We ran DFT (PBE) on calcium sulfite in P21/m and found that its V/N is 13.2 A^3/atom.

We ran r²SCAN+rVV10 on LiAuSe in Cmcm and found that its V/N is 21.7 A^3/atom.

When La2CrO6 in Fm-3m is calculated with DFT (PBE), the V/N is 12.3 A^3/atom. Experiment gives La2CrO6 (C2/c) a volume of 14.26 Å³/atom (diffraction).

We ran r²SCAN+D3 on selenium in P-3m1 and found that its V/N is 23.8 A^3/atom. In experiments on Se (P21/c), the volume is 30.28 Å³/atom (diffraction).

We ran DFT (PBE) on MnNbF6 in Fm-3m and found that its V/N is 17.4 A^3/atom. Measurements on MnNbF6 (R-3) find a volume of 15.07 Å³/atom (4 K, diffraction).

We ran DFT (PBE) on TmBO3 in R-3c and found that its V/N is 11.6 A^3/atom. Experiment gives TmBO3 (P63/mcm) a volume of 10.88 Å³/atom (diffraction).

When HeCoF3 in P-6 is calculated with r²SCAN+U, the V/N is 12.2 A^3/atom.

We ran DFT (PBE) on FeCoSi in Pnma and found that its V/N is 11.0 A^3/atom.